Calculated properties

- trigonal Sr₂Al₂TiGeB₂O₁₂ in P3̄, temperature: 300: Boltzmann equation in PET-MAD, on a structure that the potential relaxed and DFT didn't direction-averaged lattice thermal conductivity at 300 K from the phonon BTE with a machine-learning interatomic potential 4.04 W/(m K), BTE-calculated κ_latt in the direction of easiest heat flow at 300 K (ML interatomic potential) 5.30 W/(m K), lowest principal lattice thermal conductivity (LTC) at 300 K from a phonon BTE calculation with a machine learning potential (MLP) 1.51 W/(m K), κ_ph anisotropy ratio (max/min, 300 K, MLFF + BTE) 3.50, mean lattice contribution to the thermal conductivity at 300 K with all elements monoisotopic (Boltzmann equation, machine-learnt potential) 4.09 W/(m K), average fractional linewidth Γ/ω at T = 300 K from the phonon BTE with an ML potential 2.19 %
- (310) cubic silver(II) oxide surface in Pm3̄n: DFT-r2SCAN (remark: perhaps lowered by a distortion) surface energy σ 0.75 J m⁻²
- InGa2P3 in P3m1: r²SCAN+rVV10 magnetic moment per atom 0.00 μ_B/atom
- (110) cubic WFe₂Zn surface in Fm3̄m: DFT-r2SCAN workfunction 4.89 eV
- tetragonal Ga₂SiTe in I4̄2d: HSE06+D3 calculated band gap 1.38 eV
- LaPt3Se4 in Pm-3n: r²SCAN+rVV10 ΔE_f -0.89 eV per atom
- BaNb3VO6 in P4mm: DFT-r2SCAN crystal density 6.65 g/cm³, cohesive energy 6.56 eV per atom, electronic DOS g(E_F) 0.22 per eV per atom
- CrB-type yttrium monosilicide in Cmcm: DFT-r2SCAN bulk modulus B 93 GPa
- CoNi2Pt2 in C2/m: r²SCAN+rVV10 ΔE_f -0.08 eV per atom
- monoclinic BaAcC₄ in C2/m: DFT-r2SCAN degree of current spin polarization (negative when minority-spin dominated) 0.00 %, min. plasma freq. over all directions 2.73 eV, maximum plasma frequency over all directions 4.04 eV, ρλ figure of merit 29.7 10⁻¹⁶ Ω m², best-axis ρλ product 24.2 10⁻¹⁶ Ω m², resistivity times electron mean free path along the axis where the product is largest 44.3 10⁻¹⁶ Ω m²
- Li3Pb2Lu3Te8 in R-3m, (10-14) surface: r²SCAN+rVV10 surface energy σ 0.74 J m⁻²
- hexagonal lithium diselenide in P6₃/mmc: r²SCAN+D4 cell volume per atom 19.2 Å³/atom
- rhombohedral Fe₃Co₂ in R3̄m: DFT-r2SCAN largest local moment 3.00 μ_B, saturation magnetisation μ_0M_s 2.47 T, absolute DOS spin polarization at E_F 37 %, energy of the lowest non-ferromagnetic order relative to the ferromagnetic state 231 meV per magnetic atom [experiment: Co0.4Fe0.6 (alloy): saturation magnetisation = 2.43 T (film, electrodeposited with boron reducer, annealed at 200 C)]
- delafossite copper aluminum oxide in R3̄m, temperature: 300: r²SCAN+U Γ_4ph/Γ_total of heat-carrying phonons at 300 K (r2SCAN+U, BTE) 9.8 %, phonon mean free path at 50% cumulative lattice thermal conductivity at 300 K (BTE, r2SCAN+U) 71.6 nm
- cubic Mg₇ZnO₈ in Fm3̄m: DFT-HSE06 crystal density 4.04 g/cm³, signed distance to the hull of all other phases (positive above) 15 meV per atom
- rhombohedral bismuth telluride in R3̄m: PBEsol with spin-orbit coupling E_g (PBEsol+SOC) 0.07 eV
- trigonal AlSnAsO₆ in P312, temperature: 300: DFT-r2SCAN κ_L along c at 300 K (r2SCAN-BTE) 31.54 W/(m K)
- LiGaGeO4 in P4122: DFT-r2SCAN cell volume per atom 9.5 Å³/atom [experiment: LiGaGeO4 (R-3): volume = 12.41 Å³/atom (diffraction)]
- NdMnB4 in Pbam: DFT-r2SCAN (remark: 4f moments left out) magnetic moment per atom 0.00 μ_B/atom
- orthorhombic ZrNH in Pnma: DFT-r2SCAN cell volume per atom 9.2 Å³/atom
- tetragonal HgZn₇Se₄S₄ in P4̄2m, wavelength: 405, thickness: 500, diameter: 20, bias: 1.2, gap: HSE06, bands: semilocal: HSE06, with r²SCAN's spin-orbit correction calculated absorber energy bandgap (E_g) in the photodiode 2.13 eV
- monoclinic CoBO₃ in C2/c: DFT-r2SCAN magnetic moment per atom 0.00 μ_B/atom
- CaSc2O4 in Imma: DFT-r2SCAN cell volume per atom 13.2 Å³/atom [experiment: CaSc2O4 (Pnma): volume = 12.20 Å³/atom (diffraction)]
- (131) orthorhombic YMgB₄ surface in Cmmm: DFT-r2SCAN workfunction 3.55 eV